Computed values

- HgSnBi2 [P42/mmc]: PBEsol (remark: doubtful) energy difference ΔE with respect to the Fm-3m ordered configuration -1.726 meV/atom
- MoAg4 [I4/mmm]: vdW-DF-cx N(E) within ~0.2 eV of E_F 0.432 states/eV per atom
- GeSi7 [Cm, monoclinic], +1.6% biaxial strain in the (010) plane: PBEsol (remark: doubtful) CBM effective mass 0.27 m0
- RuIr [P-3m1], -2% biaxial strain in the (0001) plane: vdW-DF (remark: doubtful: the average over energy may be far from the value at the Fermi level itself, and can even change the other way) N(E) within ~0.2 eV of E_F 0.981 states/eV per atom
- MoAu4 [I4/mmm, tetragonal]: PET-MAD-S 1.6 (machine-learned potential) enthalpy of formation 0.13 eV/atom
- GeSn11 [P31m, trigonal], +4.5% shear strain between [0001] and [1-100]: PET-OMat-S (machine-learned potential) E_strain 4.266 meV/atom, τ 0.864 GPa
- PbMoF6 [P312], +3% uniaxial strain along [0001], other dimensions held: CHGNet 0.3.0 (machine-learned potential) E_strain 2.260 meV/atom, σ (uniaxial, tension positive) 1.185 GPa
- GdHgGa [P63/mmc, hexagonal]: PBEsol mean atomic volume 21.9 Å3/atom
- Ga2In4As3Sb3 [P3m1]: PBEsol enthalpy of formation -0.09 eV/atom
- CaLa2O4 [Fd-3m, cubic]: HSE06 calculated density 4.879 g/cm^3, avg. NN distance r_NN 2.391 angstrom, a 10.13 angstrom, mean distance d_avg of the 4 nearest atoms from the Ca site 2.375 angstrom
- Cl [Cmce, orthorhombic], at 6 GPa: r²SCAN theoretical minimum vertical band gap 2.912 eV
- HfMnAu6 [C2/m, monoclinic]: OFR2 theoretical band-gap energy 0.00 eV
- Ti4Ni4GeSi3 [Pm, monoclinic], -1% uniaxial strain along [100]: PBEsol a 6.058 angstrom, unit cell dimension b 3.660 angstrom, unit-cell edge length c 6.997 angstrom, calculated density 6.242 g/cm^3, avg. NN distance r_NN 2.385 angstrom, shortest Ti–neighbor distance in the first coordination shell 2.555 angstrom
- NiTi [P-3, trigonal], -1% uniaxial strain along [0001]: HSE06 (remark: doubtful: the cell may not be fully relaxed) mean atomic volume 13.3 Å3/atom; vs measured: unstrained NiTi (P-3): volume 13.66 Å³/atom (diffraction)
- MnPt5Co6 [Cmmm, orthorhombic]: PBEsol enthalpy of formation -0.04 eV/atom
- YUBi2 [P4/mmm]: PBEsol lowest zone-centre optic mode frequency (negative when imaginary) 44.21 cm-1
- GaAl3AsSb3 [P3m1], +2% biaxial strain in the (10-10) plane: r²SCAN E_strain 8.279 meV/atom, mean in-plane normal stress in the tension-positive convention 2.332 GPa
- BaBi2Sc2Se7 [R32]: HSE06 enthalpy of formation -1.15 eV/atom
- Ga4Bi3N [Pm-3m]: BEEF-vdW lowest zone-centre optic mode frequency (negative when imaginary) -255.6 cm-1
- C10H10Br4N2Pt [C2/m, monoclinic], on the lattice of C10H10Cl4N2Pt: r2SCAN+D3(BJ) CBM effective mass 2.39 m0
- NiCl3 [R-3]: HSEsol largest on-site spin moment 1.025 Bohr magnetons
- C15 CaPd2: r²SCAN mean atomic volume 18.9 Å3/atom
- NaBeAs [P4/nmm]: r²SCAN theoretical band-gap energy 1.79 eV
- SnSe [Imm2, orthorhombic]: rev-vdW-DF2 (remark: doubtful) unit cell dimension b 6.043 angstrom
- MgLi2SiS4 [P1, triclinic]: B3LYP threshold energy for strong absorption (10 per micrometer) 5.178 eV, optical reflectance for 589 nm light 13.04 %, RI at 589 nm 2.130, imaginary refractive index (589 nm) 0.000, RI at 193 nm 2.958, imaginary refractive index (193 nm) 0.907
- SrMgSCl2 [P2/m]: r²SCAN (remark: doubtful: it includes the strain energy of another functional's geometry) enthalpy of formation -2.24 eV/atom
- C8H18N2Te4 [C2/m, monoclinic], at 2 GPa: rVV10 lowest zone-centre optic mode frequency (negative when imaginary) -60.02 cm-1
- U2Rh2Ga [P4/mbm, tetragonal]: PBEsol bulk elastic modulus 149 GPa
- Nb3Mo3SnGe [R3]: r²SCAN a 7.228 angstrom, unit-cell edge length c 8.871 angstrom, calculated density 9.407 g/cm^3, avg. NN distance r_NN 2.598 angstrom
- ZnSi2O5 [C2/c, monoclinic]: rigid-ion Morse (force field) (remark: without LO-TO splitting) top zone-centre optical mode 968 cm-1
- CoAlGe [Imma]: PBEsol enthalpy of formation -0.31 eV/atom
- Ag7Al3 [C2/m, monoclinic], +0.75% shear strain between [001] and [010]: EAM (force field) E_strain 0.128 meV/atom, τ 0.325 GPa